DFT results

compound & space group & case & functional & remark & result & observed \\
\hline
SiP2O7 & P63/m & (10-10) surface & r2SCAN+rVV10 & - & surface energy 1.13 J/m² & - \\
Gd16ScAl15O47 & P1 & - & DFT-r2SCAN & - & magnetic moment 0.00 μB per atom & - \\
Rb$_{2}$Y$_{3}$BO$_{4}$N$_{2}$ & P6$_{3}$/mmc & - & PBEsol ΔSCF, scaled to measurement & - & estimated energy of Ce³⁺'s lowest 4f-5d absorption 2.40 eV & - \\
CsYCu$_{2}$OI$_{4}$ & P2/m & - & DFT-r2SCAN & - & volume 32.5 Å³ per atom & - \\
K$_{3}$VO$_{4}$ & Pnma & - & DFT-r2SCAN & - & hole self-trapping energy 0.66 eV; depth of the self-trapped hole's level 1.56 eV & - \\
Ru$_{8}$Al$_{3}$Ge$_{4}$Si$_{3}$(001) surface & P4/nmm & - & DFT-r2SCAN & - & surface energy 1.39 J/m² & - \\
Cu$_{3}$PTe$_{4}$(001) surface & I$\bar{4}$2m & - & r2SCAN+rVV10 & - & work function 4.73 eV & - \\
Ni$_{2}$PtIrO$_{8}$ & Cmmm & - & DFT-r2SCAN & - & largest atomic moment 1.45 μB; magnetisation 0.00 T; size of the spin polarisation at Fermi level 0.00 %; lead of parallel spins over the best other order -20 meV per magnetic atom & - \\
olivine-type Ca$_{2}$SiS$_{4}$ & - & - & DFT-r2SCAN & - & electronic permittivity by r2SCAN 4.08 & - \\
Mn$_{2}$FeGa$_{2}$Al(110) surface & Pmm2 & - & DFT-r2SCAN & - & adsorption energy of H by r2SCAN -0.41 eV & - \\
MgZnGaSbN$_{4}$(230) surface & Pc & - & DFT-r2SCAN & - & surface energy 1.41 J/m² & - \\
HgWO$_{4}$ & Pca2$_{1}$ & - & r2SCAN+rVV10 & - & density 9.10 g/cm³; energy above competing phases -37 meV/atom & HgWO4 (monoclinic, C2/c): density = 9.212 g/cm³ \\
Li$_{5}$MnN$_{2}$ & Pmmm & - & DFT-r2SCAN & - & formation energy -0.44 eV per atom & - \\
Sc$_{2}$V$_{2}$C$_{3}$ & C2/m & - & DFT-r2SCAN & - & volume 12.3 Å³ per atom & - \\
KPtGa6 & P4/nmm & (201) surface & DFT-r2SCAN & - & work function 3.84 eV & - \\
La$_{2}$O$_{3}$ & R$\bar{3}$c & - & DFT-r2SCAN & - & calculated band gap 4.22 eV & La2O3 (P-3m1): band gap = 5.4 eV \\
LiCoP$_{2}$O$_{7}$ & C2 & - & r2SCAN+U & - & density 3.49 g/cm³; energy above competing phases 15 meV/atom & - \\
Cs$_{3}$Al$_{2}$H$_{3}$F$_{6}$(10$\bar{1}$0) surface & P6$_{3}$/m & - & band alignment in G0W0 (on r2SCAN's bands) & - & ionisation energy by G0W0 at the most stable face 7.19 eV; electron affinity by G0W0 at the most stable face -0.02 eV & - \\
SrMgCl4 & I41/a & (103) surface & r2SCAN+rVV10 & - & surface energy 0.40 J/m² & - \\
La$_{5}$Bi$_{3}$(0001) surface & P6$_{3}$/mcm & - & r2SCAN+rVV10 & - & work function 2.50 eV & - \\
Ga6Se7 & P3m1 & - & r2SCAN+rVV10 & - & magnetic moment 0.00 μB per atom & - \\
NaIn$_{5}$Se$_{8}$ & F$\bar{4}$3m & - & r2SCAN+rVV10 & - & bulk modulus 54 GPa & - \\
HgMo$_{2}$Se$_{4}$ & P$\bar{3}$m1 & - & DFT-r2SCAN & - & density 7.41 g/cm³; energy above competing phases 7 meV/atom; cohesive energy 3.75 eV/atom & - \\
CaBeI$_{4}$(100) surface & P2$_{1}$/c & - & r2SCAN+rVV10 & perhaps lowered by a distortion & surface energy 0.16 J/m² & - \\
Tl3In3SiS8 & Cc & - & r2SCAN+rVV10 & - & volume 27.4 Å³ per atom & - \\
Ti$_{2}$Os(001) surface & I4/mmm & - & DFT-r2SCAN & - & surface energy 1.98 J/m² & - \\
Ta$_{3}$Re$_{2}$C(100) surface & P4$_{1}$32 & - & DFT-r2SCAN & - & surface energy 2.86 J/m² & - \\
WPt$_{3}$ & I4/mmm & - & DFT-r2SCAN & - & volume 15.2 Å³ per atom & - \\
MgV$_{2}$Si$_{4}$O$_{10}$(OH)F & P$\bar{1}$ & - & r2SCAN+U & - & bulk modulus 59 GPa & - \\
Ca$_{2}$C$_{3}$(010) surface & C2/m & - & r2SCAN+rVV10 & - & surface energy 0.85 J/m² & - \\
CsYO2 & P63/mmc & - & r2SCAN+rVV10 & - & volume 18.2 Å³ per atom & - \\
K$_{2}$TlBiSe$_{3}$ & P2$_{1}$3 & H interstitial defect & the study of a defect (r2SCAN+rVV10, against HSE06's band edges) & - & formation energy of interstitial H⁺ at the valence-band top 0.35 eV & - \\